Computed values

At the DFT-PBE level, the (010) surface of TiMo [Cmmm] (11.7 Å slab) shows a mean distance to the nearest neighbour of 2.680 Å, a distance between the film's outermost nuclei of 9.316 Å and a shortest distance between two atoms of 2.676 Å.
According to optB88-vdW, a tungsten atom occupying a hafnium lattice site in HfZr$_{2}$N$_{3}$ [P$\bar{6}$m2] (16.7% W doping) has a density of states within about 0.4 eV of the Fermi level of 0.279 states/eV per atom.
According to DFT-PBEsol, the (010) surface of orthorhombic MnCoSi (3.6 Å slab) has a magnetic moment of 1.47 μB per atom.
At the DFT-PBEsol level, the (001) surface of orthorhombic Co$_{2}$Si (7.0 Å slab) shows a density of states within about 0.2 eV of the Fermi level of 1.075 states/eV per atom, a spin polarisation near the Fermi level of -38.35 % and a largest spin moment on one atom of 1.101 μB.
At the DFT (LDA) level, a neutral N vacancy in HfNbCN [R3m] (28-atom cell) shows a density of states within about 0.4 eV of the Fermi level of 0.353 states/eV per atom.
At the DFT (LDA) level, a neutral missing tin atom in a sheet of SnPtSe$_{4}$ (supercell of 36 atoms at an in-plane biaxial strain of -2%) shows a work function of 5.27 eV.
At the hybrid DFT (HSE06) level, a (110) thin film of AlP (thickness ≈ 8 Å, Sb substituted for the outermost P) shows a calculated band gap of 0.76 eV.
According to HSEsol, 1T-SnSSe has a calculated band gap of 1.41 eV. In experiments on SnSSe (alloy, P-3m1), the band gap is 1.59 eV (nanostructure, diffuse reflectance).